First-principles data

crystal & symmetry & system & functional & remark & electron affinity [eV] & measured \\
\hline
Ga$_3$In$_2$PAs$_4$ (11$\bar{2}$0) & R3m & 6.1 Å slab & DFT (PBEsol) & - & 4.74 & - \\
TiO2(B) & C2/m & (100) surface, 11.6 Å film & PBE+U & - & 4.29 & TiO2 (rutile, P42/mnm): electron affinity = 4 eV \\
AlIn$_2$N$_3$ (100) & Cmc2$_1$ & 5.1 Å slab & PW91 & - & 4.24 & - \\
Ga$_3$P$_2$As (11$\bar{2}$0) & P3m1 & 3.9 Å slab & DFT (LDA) & - & 3.98 & - \\
BiSbSeTe$_2$ & R3m & sheet, 1-layer-thick film & hybrid DFT (HSE06) & doubtful & 4.33 & - \\
Sn$_2$ZrS$_6$ & C2/m & sheet, 2-layer-thick film & rev-vdW-DF2 & - & 5.97 & - \\
GaAl$_2$B$_3$N$_3$P$_3$ (10$\bar{1}$0) & P31m & 9.6 Å slab & PW91 & - & 3.56 & - \\
B1 RbCl (001) & - & 10.0 Å slab & MS2 & - & 0.87 & RbCl (Fm-3m): electron affinity = 0.5 eV (film, photoelectric yield with synchrotron radiation) \\